Calculated properties

Formula & Space group & System & Method & Calculated largest E$_g$ near the Fermi energy [eV] & Calculated occupied-unoccupied gap [eV] & experimental value \\
\hline
M'-TaYO$_4$ & P2/c, No. 13 & neutral vacant Ta site, cell size N$_{atoms}$ = 24 & PBE & 3.080 & 0.055 & TaYO4 (P2/c): optical gap 5.1 eV (at an unstated temperature, from absorption and luminescence, on a powder) \\
CuPt-type AlInP$_2$ & - & Ge-for-P substitution (next to 1 Al and 3 In), -2.4% (0001) biaxial strain ({111} of the parent cubic lattice), 7.14% Ge-doped & PBEsol & 0.612 & 0.000 & Al0.5In0.5P (alloy, F-43m): smallest direct gap 2.69 eV (film, 5 K) \\